Computed values

With DFT-HSE06, we obtain for Ba2InTaO6 (Fm-3m) a formation energy of -2.8 eV/atom.

With DFT-r2SCAN, we obtain for tetragonal O₆Ru₂Zn (P4₂/mnm, #136) a net magnetic moment of 0.0 μB/atom.

With DFT-r2SCAN, we obtain for CsFeF4 (I41/a) a volume of 20 Å³/atom.

With r²SCAN+rVV10, we obtain for triclinic Bi₂O₄Pb (P-1, #2) a density of 8.66 g/cm³ and a cohesive energy of 4.07 eV/atom.

With DFT-r2SCAN, we obtain for trigonal LaO₆OsTi (P312, #149) a density of 6.52 g/cm³, an energy above competing phases of 5 meV/atom and a cohesive energy of 6.40 eV/atom.

Calculations on chalcopyrite LiInTe2 (I-42d) with HSEsol yield a theoretical least direct gap of 2.31 eV, a theoretical band gap with spin-orbit coupling of 2.02 eV, a density of 4.87 g/cm³ and an energy above competing phases of -35 meV/atom. In experiments on it, the band gap is 1.5 eV (tetragonal, direct), the band gap is 1.46 eV (chalcopyrite) and the density is 4.87 g/cm³ (tetragonal).

Calculations on trigonal AlNi₂O₆Rb (P-31m, #162) (nonmagnetic calculation) with r²SCAN+rVV10 yield a shear modulus of 36.1 GPa and a Young's modulus of 93.6 GPa.

Calculations on Ag(BF4)F (P4/n) with DFT-r2SCAN yield a volume of 13 Å³/atom. As measured, it has a volume of 12.86 Å³/atom (diffraction).

Calculations on hexagonal Ba₅Mo₂O₁₅Tc₂ (P6₃mc, #186) with r²SCAN+U (remark: the magnetic order is undecided) yield a largest atomic moment of 1.51 μB and a magnetisation of 0.00 T.

Calculations on triclinic KLi₃O₄Pb (P-1, #2) with DFT-r2SCAN yield a density of 4.97 g/cm³, an energy above competing phases of -4 meV/atom and a cohesive energy of 3.88 eV/atom.

Calculations on trigonal NdSb₅Sn₃ (P3m1, #156) with DFT-PBEsol (remark: 4f moments left out) yield a net magnetic moment of 0.0 μB/atom.

Calculations on RuNb3Se6 (P6322) with DFT (LDA) yield a density of 7.64 g/cm³ and a states at Fermi level of 0.55 per eV per atom.

Calculations on tetragonal Be₂C₂Si (P4₂/nmc, #137) with DFT-PBE yield a volume of 8 Å³/atom.

With DFT-PBE, we obtain for monoclinic K₂OS₂Ti (Cc, #9) a volume of 23 Å³/atom.

Calculations on Mn6CuBi6 (P-62m) with DFT-r2SCAN yield a volume of 23 Å³/atom.

Calculations on tetragonal Ga₂N₄SiZn (I-4, #82) with HSEsol yield a theoretical band gap of 3.9 eV.

With rev-vdW-DF2, we obtain for PtSnBr6 (R3) a theoretical band gap of 0.8 eV.

Calculations on trigonal Mo₃PoTe₅ (P3, #143) (nonmagnetic calculation) with r²SCAN+D4 yield a density of 7.82 g/cm³.

With r²SCAN+rVV10, we obtain for tetragonal Br₄I₂PdRb₂ (I4/mmm, #139) a net magnetic moment of 0.0 μB/atom.

With r²SCAN+U fit to orders, Monte Carlo, we obtain for orthorhombic F₅FeMn (C222₁, #20) (transition: Néel) a Néel temperature by the fit to orders of 177 K.

Calculations on Rb2CoPdF6 (P4/mmm) with r²SCAN linear response yield a magnon bandwidth by linear response of 246 meV, a Curie-Weiss temperature by linear response of -476 K and a magnon speed by linear response of 42.2 km/s.

With DFT-PBE, we obtain for orthorhombic CMn₃ (Pnma, #62) a density of 7.98 g/cm³, an energy above competing phases of 8 meV/atom, a cohesive energy of 4.96 eV/atom and a states at Fermi level of 1.06 per eV per atom. In experiments on it, the density is 7.53 g/cm³ (X-ray).

With DFT-r2SCAN, we obtain for monoclinic I₂MnO₆ (P2₁, #4) a largest atomic moment of 4.15 μB, a magnetisation of 0.00 T and a lead of parallel spins over the best other order of -7 meV per magnetic atom. As measured, I2MnO6 (P21) has an ordered moment of 4.26 μB (for Mn, 1.6 K, neutron powder diffraction).

With DFT-r2SCAN, we obtain for orthorhombic Gd₄Mg₂Pd₃ (Cmmm, #65) a net magnetic moment of 0.0 μB/atom.